DFT results

Crystal & Space group & Case & Functional & Remark & Result & measured \\
\hline
TiNbGe₂Si₂ & C2 & - & PET-OMat-S (machine-learned potential) & - & formation energy -0.45 eV atom⁻¹ & - \\
ordered Sc₀.₆Ga₀.₄N & C2/m & neutral Ga vacancy, 30-atom host supercell & PBEsol & - & average outward movement of the atoms coordinating the defect site 0.158 Å; largest atomic shift in the host crystal 0.212 Å & - \\
Sb4Te5Se & Cm & (010) surface, 6.3 Å film & LDA & - & calculated band gap Eg 0.00 eV & - \\
ordered AlAs₀.₅Sb₀.₅(112̄0) & R3m & 12.7 Å thick & PBEsol & - & conduction band minimum below the vacuum level 4.29 eV & - \\
NiAl (nickel monoaluminide) & R3̄m & (101̄0) face, 7.1 Å thick & PBE & - & work function 4.35 eV & NiAl (CsCl structure (B2), Pm-3m): work function 4.81 eV ((110) face, photoemission low-energy cutoff) \\
TiAl₂(0 1 0) & Cmmm & 12.1 Å thick & PBEsol & - & work function 4.33 eV & - \\
CoCuSn2 & P-3m1 & - & PBEsol & - & density of states within about 0.2 eV of the Fermi energy 0.639 states/eV per atom & - \\
ordered Cd₀.₅Zn₀.₅Se(112̄0) & R3m & 10.3 Å thick & AM05 & - & conduction band minimum below the vacuum level 3.98 eV & - \\
HfTa₂C₃ & I4/mmm & Zr substitutional on Hf, 1 of 5 replaced & PBEsol & - & substitutional energy 0.26 eV & - \\
InPbI3 & Cmcm & - & PBE & - & average high-frequency dielectric constant 6.720; n∞ (orientational average) 2.592 & - \\
Mg4TeSe3 & P-43m & Sb substituting for Se, 1 in 12 & MACE-MPA-0 (machine-learned potential) & - & substitutional energy 2.46 eV & - \\
Rb₂Cd₈AsP₅ & P2/m & - & PBE & - & density 5.111 g/cc; nearest-neighbor distance averaged over all atoms 2.742 Å; unit-cell parameter a 7.675 Å; b-axis length 4.431 Å; c-axis length 12.68 Å; lattice parameter β (conventional cell) 101.6 deg & - \\
C14 TaMn₂ & - & Mg substitutional on Mn (site 1 of 2), 1 of 24 replaced & PBEsol & - & density of states within about 0.4 eV of the Fermi energy 1.309 states/eV per atom; spin polarization near the Fermi level 2.16 %; total spin moment ms of the cell 6.928 μ_B; largest on-site spin moment 0.637 μ_B & - \\
MoSSe & - & sheet & HSE06@PBE & - & calculated largest spacing between adjacent energy levels near the Fermi level 2.060 eV; calculated HOMO-LUMO energy gap ΔEHL 2.060 eV & - \\
Ti₆BSi₂ & P6̄2m & - & PBE & - & density of states within about 0.4 eV of the Fermi energy 0.718 states/eV per atom & - \\
Si₂C (disilicon carbide) & Imm2 & - & PBE & - & unit-cell parameter a 3.231 Å; b-axis length 10.14 Å; c-axis length 4.807 Å; density 2.874 g/cc; nearest-neighbor distance averaged over all atoms 1.989 Å; minimum distance between any two atoms 1.925 Å & - \\
CuSe₂ (copper diselenide) & Pa3̄ & (0 0 1) face, 9.0 Å thick & PET-OMat-S (machine-learned potential) & - & surface energy 0.14 J/m2 & - \\
B₂O₃ (diboron trioxide) & R3̄c & sheet, 3-layer & LDA & - & calculated band gap Eg 4.55 eV & bulk B2O3 (amorphous): optical gap 7.2 eV (UV absorption edge) \\
Pd6InPb & P4/mmm & - & MACE-MPA-0 (machine-learned potential) & - & atomic volume 17.2 A^3/atom & - \\
Ti (titanium) & Fm3̄m & (0 0 1) face, 6.2 Å thick & PBEsol & - & surface energy 1.81 J/m2 & Ti (phase not stated): mean surface energy 1.7 J/m² (high temperature, printed temperature unit doubtful) \\
YNi₂B₂C (yttrium nickel borocarbide) & I4/mmm & neutral Y vacancy, 30-atom simulation cell, with respect to the elemental phases & PET-OMat-S (machine-learned potential) & - & E_f 4.45 eV & - \\
alpha-cristobalite silicon(IV) oxide(0 0 1) & - & 5.3 Å thick & PBE & - & calculated band gap Eg 3.26 eV & bulk SiO2 (hexagonal, P3121): band gap 8.9 eV (direct) \\
hexagonal close-packed iridium(112̄0) & - & 8.3 Å thick & PBE & - & surface energy 2.70 J/m2 & - \\
ordered SbTe₀.₅Se₀.₅ & P3m1 & - & PBE+D3(BJ) & - & unit-cell parameter a 4.188 Å; c-axis length 22.69 Å & - \\
AlBNP & Cm & (010) surface, 7.7 Å film & PBEsol & - & surface energy 0.77 J/m2 & - \\
CsRbTeBr₆ & F4̄3m & - & PBE & - & unit-cell parameter a 11.21 Å & - \\
Pd₂As(101̄0) & P6̄2m & 11.6 Å thick & PBEsol & - & density of states within about 0.2 eV of the Fermi energy 0.470 states/eV per atom & - \\
Ti2NbCo8Al & Pmm2 & neutral Nb-on-Ti antisite (next to 12 Co, 2 Nb and 2 Ti), 24-atom cell & r2SCAN & doubtful & density of states within about 0.4 eV of the Fermi energy 0.988 states/eV per atom; spin polarization near the Fermi level -22.32 %; total spin moment ms of the cell 18.33 μ_B; largest on-site spin moment 1.429 μ_B & - \\
LaNi2As2 & Cmme & Co substituting for Ni (4-fold site), 1 in 12 & MS2 & - & density of states within about 0.4 eV of the Fermi energy 0.437 states/eV per atom; spin polarization near the Fermi level -2.01 %; total spin moment ms of the cell 1.663 μ_B; largest on-site spin moment 1.411 μ_B & - \\
CoCuAl(1 1 0) & I4mm & 4.0 Å thick & PBEsol & - & work function 4.55 eV & - \\
Bi2S3 & - & P substituting for S (3-fold site) in a sheet, 4.76% P & PBEsol & - & total spin moment ms of the cell 0.999 μ_B; largest on-site spin moment 0.103 μ_B & - \\
Ba₃HfTi₂O₉ & Cm & - & HSE06 & - & calculated largest spacing between adjacent energy levels near the Fermi level 3.637 eV; calculated HOMO-LUMO energy gap ΔEHL 3.637 eV & - \\